{"formula": "Ca(NH3)2(BH4)2", "sg": "Pbcn", "xc": "r2SCAN+rVV10", "remark": "without LO-TO splitting", "highest optical phonon frequency at Γ [cm-1]": 3543}
{"formula": "Cr2Te2BrCl", "sg": "Pmm2", "xc": "r2SCAN+rVV10", "remark": "without LO-TO splitting", "highest optical phonon frequency at Γ [cm-1]": 301}
{"formula": "Ca4OCl6", "sg": "No. 186", "xc": "DFT (r2SCAN)", "remark": "without LO-TO splitting", "highest optical phonon frequency at Γ [cm-1]": 427}
{"formula": "Ca2CdTeO6", "sg": "No. 14", "xc": "DFT (r2SCAN)", "remark": "without LO-TO splitting", "highest optical phonon frequency at Γ [cm-1]": 707}
{"formula": "calcium silver fluoride (CaAg6F8)", "sg": "No. 148", "xc": "DFT (r2SCAN)", "remark": "without LO-TO splitting", "highest optical phonon frequency at Γ [cm-1]": 365}
{"formula": "magnesium chromium nitride (Mg6CrN5)", "sg": "No. 193", "xc": "DFT (r2SCAN)", "remark": "has imaginary modes; without LO-TO splitting", "highest optical phonon frequency at Γ [cm-1]": 905}
{"formula": "Cr2V2OF6", "sg": "No. 227", "xc": "r2SCAN+U", "remark": "has imaginary modes; without LO-TO splitting", "highest optical phonon frequency at Γ [cm-1]": 539}
{"formula": "SrYF5", "sg": "C2/c", "xc": "DFT (r2SCAN)", "remark": "without LO-TO splitting", "highest optical phonon frequency at Γ [cm-1]": 466}
{"formula": "MnTiTeO6", "sg": "P-31c", "xc": "r2SCAN+U", "remark": "without LO-TO splitting", "highest optical phonon frequency at Γ [cm-1]": 711}
{"formula": "α-Zn3(PO4)2", "sg": "C2/c", "xc": "DFT (r2SCAN)", "remark": "without LO-TO splitting", "highest optical phonon frequency at Γ [cm-1]": 1176}
{"formula": "Sn3O4 (tritin tetroxide)", "sg": "No. 135", "experiment": "Sn3O4 (monoclinic, P21/c): highest zone-centre phonon 700 cm⁻¹ (film, 295 K, Raman)", "xc": "DFT (r2SCAN)", "remark": "without LO-TO splitting", "highest optical phonon frequency at Γ [cm-1]": 621}
{"formula": "CaH4P2O8 (calcium dihydrogen phosphate)", "sg": "No. 2", "xc": "DFT (r2SCAN)", "remark": "has imaginary modes; without LO-TO splitting", "highest optical phonon frequency at Γ [cm-1]": 3488}
{"formula": "Ca2Bi2O2S3", "sg": "C2/m", "xc": "DFT (r2SCAN)", "remark": "without LO-TO splitting", "highest optical phonon frequency at Γ [cm-1]": 556}
{"formula": "CoSb2S2O4F12", "sg": "No. 2", "xc": "r2SCAN+U+rVV10", "remark": "without LO-TO splitting", "highest optical phonon frequency at Γ [cm-1]": 1319}
{"formula": "Gd3BiO7", "sg": "Cmcm", "xc": "DFT (r2SCAN)", "remark": "without LO-TO splitting", "highest optical phonon frequency at Γ [cm-1]": 696}
{"formula": "strontium bismuth oxide (SrBiO3)", "sg": "No. 14", "xc": "DFT (r2SCAN)", "remark": "without LO-TO splitting", "highest optical phonon frequency at Γ [cm-1]": 559}
{"formula": "sodium strontium gallium phosphide (Na3Sr3GaP4)", "sg": "No. 186", "xc": "r2SCAN+rVV10", "remark": "without LO-TO splitting", "highest optical phonon frequency at Γ [cm-1]": 308}
{"formula": "calcium scandium telluride (CaSc2Te4)", "sg": "No. 10", "xc": "r2SCAN+rVV10", "remark": "without LO-TO splitting", "highest optical phonon frequency at Γ [cm-1]": 257}
{"formula": "BaAuSeF", "sg": "No. 67", "xc": "DFT (r2SCAN)", "remark": "without LO-TO splitting", "highest optical phonon frequency at Γ [cm-1]": 261}
{"formula": "MgIn2Te4", "sg": "R-3m", "xc": "r2SCAN+rVV10", "remark": "without LO-TO splitting", "highest optical phonon frequency at Γ [cm-1]": 228}
{"formula": "gallium tin iridium sulfide (GaSnIrS2)", "sg": "No. 8", "xc": "DFT (r2SCAN)", "remark": "without LO-TO splitting", "highest optical phonon frequency at Γ [cm-1]": 344}
{"formula": "orthorhombic MnFeP", "sg": "Pnma", "xc": "DFT (r2SCAN)", "remark": "without LO-TO splitting", "highest optical phonon frequency at Γ [cm-1]": 435}
{"formula": "sodium lithium yttrium selenide (Na2LiY3Se6)", "sg": "No. 12", "xc": "r2SCAN+rVV10", "remark": "without LO-TO splitting", "highest optical phonon frequency at Γ [cm-1]": 235}
{"formula": "La2Ag2O2TeSe", "sg": "No. 99", "xc": "DFT (r2SCAN)", "remark": "without LO-TO splitting", "highest optical phonon frequency at Γ [cm-1]": 421}